Computed values

When the rutile HfO2(100) surface (space group No. 136) (9.7 Å film) is calculated with PET-MAD-S 1.6 (machine-learned potential), the E_surf is 1.5 J/m^2.
When the N(O) defect (next to 3 Cd and 1 Zn) in Zn2CdO3 (space group No. 186) (1 in 18) is calculated with r2SCAN meta-GGA, the net μ_spin per cell is 1.002 μ_B and the maximum atom-resolved spin moment is 0.488 μ_B.
We ran DFT-LDA on the (10-10) surface of wurtzite BP (space group P63mc) (5.5 Å film) (remark: doubtful: it includes the strain energy of another functional's geometry) and found that its E_surf is 1.7 J/m^2.
In the lab, MnSb (P63/mmc) shows a volume of 21.57 Å³/atom (diffraction). We ran DFT (PBEsol) on MnSb (space group No. 194) and found that its cell volume per atom is 19 A^3/atom.
We ran DFT-LDA on the hcp Rh(0001) surface (10.8 Å film) (remark: doubtful: it includes the strain energy of another functional's geometry) and found that its E_surf is 2.5 J/m^2.
We ran vdW-DF2 on an atomically thin sheet of ordered CrI0.5Br2.5 (remark: doubtful) and found that its VBM depth below vacuum is 6.2 eV.
We ran DFT (PBE) on the Nb(Zr) defect in ZrP2 (space group No. 62) (1 in 8) and found that its unit-cell edge length a is 6.481 Å, its unit cell dimension b is 3.507 Å, its length of lattice vector c is 8.743 Å, its mean dopant–neighbour distance over the 9 closest atoms is 2.677 Å and its atomic volume change ΔΩ/Ω0 is -1.418 %.
When the N(O) defect (next to 2 Ge and 1 Sn) in SnZrGeSiO8 (space group No. 6) (12.5% N) is calculated with r2SCAN meta-GGA, the computed widest DOS gap near the Fermi level EF is 1.669 eV and the computed gap between the highest occupied and lowest unoccupied levels is 1.669 eV.